DFT results

## FeSi (space group Pm-3m, cubic), tin dopant on an iron site, doped with 6.25% tin
PBEsol+DMFT results
largest paramagnetic-state d-shell local moment at long times: 0.321 μB
largest equal-time local magnetic moment of any d shell: 1.629 μB

## Ti2CSb (space group P6_3/mmc, hexagonal)
DFT-r2SCAN results
atomic volume: 14.9 Å^3/atom

## Sn3Au3CuIn2 (space group P3m1, trigonal), (11-20) face, d_slab = 9.2 Å
DFT-r2SCAN results
work function: 4.39 eV

## V2MgCl6 (space group C2/m, monoclinic)
rVV10 results
remark: not the ground state; without LO-TO splitting
highest phonon wavenumber at q = 0 (without LO–TO splitting): 312 cm-1

## Nb2TaHf3C6 (space group C2/m, monoclinic), (010) face, d_slab = 4.8 Å
HSE12s results
near-Fermi-level density of states (DOS, window half-width ≈ 0.2 eV): 0.320 states/eV per atom

## Al2Ga3In3P8 (space group Pm, monoclinic), neutral missing phosphorus atom (site 5 of 8), 32-atom simulation cell
DFT-r2SCAN results
mean outward relaxation of the nearest neighbours around the defect: -0.063 angstrom
displacement d_max of the most displaced host atom: 0.773 angstrom

## VW3 (space group Fm-3m), (110) surface, 6.6 Å film
mBEEF results
work function: 4.88 eV

## CuZrGeAs (space group P4/nmm, tetragonal), (100) face, d_slab = 3.7 Å
optPBE-vdW results
work function: 4.74 eV

## Rb2AgTaS4 (space group P-1), Se substituting for S, 1 in 16
DFT-HSE06 results
computed maximum gap around the Fermi energy: 3.476 eV
computed gap between the highest occupied and lowest unoccupied levels: 3.476 eV

## RbCl2F (space group P4/mmm, tetragonal), (110) face, d_slab = 16.8 Å
r2SCAN+rVV10 results
surface energy: 0.17 J/m^2

## Au2Sc3Mg (space group P4/mmm, tetragonal)
HSE12s results
near-Fermi-level density of states (DOS, window half-width ≈ 0.4 eV): 0.583 states/eV per atom

## YHBrI, neutral H vacancy in a sheet, 36-atom cell
DFT-r2SCAN results
total magnetic moment per cell: 1 μB

## NiCo2W (space group I4/mmm, tetragonal), (100) face, d_slab = 9.0 Å
DFT-HSE06 results
remark: doubtful: it includes the strain energy of another functional's geometry
surface energy: 3.48 J/m^2

## RhSc3 (space group Pnma, orthorhombic), (010) face, d_slab = 12.6 Å
r2SCAN+SOC results
near-Fermi-level density of states (DOS, window half-width ≈ 0.2 eV): 1.188 states/eV per atom

## ReCrSc2CSi2 (space group P1, triclinic)
DFT-HSE06 results
near-Fermi-level density of states (DOS, window half-width ≈ 0.4 eV): 0.349 states/eV per atom

## Zr2InAl (space group I-4m2)
TM results
near-Fermi-level density of states (DOS, window half-width ≈ 0.4 eV): 0.630 states/eV per atom

## GaZnAu6Ba2 (space group R-3m, rhombohedral), cadmium dopant on a gallium site, substituted fraction x = 1/4
DFT-HSE06 results
remark: doubtful: it includes the strain energy of another functional's geometry
ΔE_sub: 0.92 eV

## TeO3, chlorine dopant on an oxygen site in a sheet, substituted fraction x = 1/24
DFT-PBEsol results
remark: doubtful
total magnetic moment per cell: 0.500 μB
maximum local spin moment: 0.059 μB

## PtCaSi (space group P2_1/c, monoclinic), (010) face, d_slab = 5.7 Å
MS1 results
near-Fermi-level density of states (DOS, window half-width ≈ 0.2 eV): 0.412 states/eV per atom

## AlNiS2 (space group I-42d, tetragonal), (110) face, d_slab = 7.3 Å
mBEEF results
electron affinity: 4.88 eV

## HfGe (space group Fm-3m)
DFT-PBEsol results
atomic volume: 19.4 Å^3/atom

## TiZr2N (space group Immm, orthorhombic), (010) face, d_slab = 4.1 Å
DFT-HSE06 results
computed VBM–CBM gap: 0.00 eV

## Ga8Ni6Mg (space group R-3, rhombohedral), neutral nickel self-interstitial, 30-atom simulation cell
DFT-HSE06 results
near-Fermi-level density of states (DOS, window half-width ≈ 0.4 eV): 0.254 states/eV per atom

## Cd2Zn2SeTe3 (space group P-4m2)
HSE12 results
computed maximum gap around the Fermi energy: 1.920 eV
computed gap between the highest occupied and lowest unoccupied levels: 1.920 eV

## HgAg2Br4 (space group I-42m, tetragonal), (101) face, d_slab = 10.7 Å
DFT-r2SCAN results
surface energy: 0.11 J/m^2

## HfTiO4 (space group I41md)
DFT (LDA) results
computed VBM–CBM gap: 2.30 eV
measured: HfTiO4 (orthorhombic, Pbcn): optical gap 3.42 eV (nanostructure, nanocrystalline sputtered film, allowed indirect transition, optical transmission)

## double perovskite CoCa2TeO6
DFT-r2SCAN results
remark: doubtful: the cell isn't fully relaxed
maximum local spin moment: 2.637 μB
measured: ordered moment 2.37 μB (for Co, 2.2 K, neutron powder diffraction)

## Sr2RuGa3 (space group P63/mmc), neutral Sr vacancy, 36-atom cell
DFT-PBEsol results
near-Fermi-level density of states (DOS, window half-width ≈ 0.4 eV): 0.582 states/eV per atom

## AgIr3La2Sb4 (space group P-4m2, tetragonal), indium dopant on an iridium site (4-fold site), substituted fraction x = 1/12
MACE-MPA-0 (machine-learned potential) results
ΔE_sub: 0.05 eV

## rock-salt TiC, cerium dopant on a titanium site, substituted fraction x = 1/16
SOGGA11 results
ΔE_sub: 3.74 eV

## AlCuV2 (space group P4/mmm, tetragonal), neutral copper antisite on the vanadium site, 32-atom simulation cell
HSEsol results
near-Fermi-level density of states (DOS, window half-width ≈ 0.4 eV): 0.541 states/eV per atom

## AlIn4P4Sb (space group Cm, monoclinic), (11-20) face, d_slab = 8.4 Å
sX-LDA results
electron affinity: 4.01 eV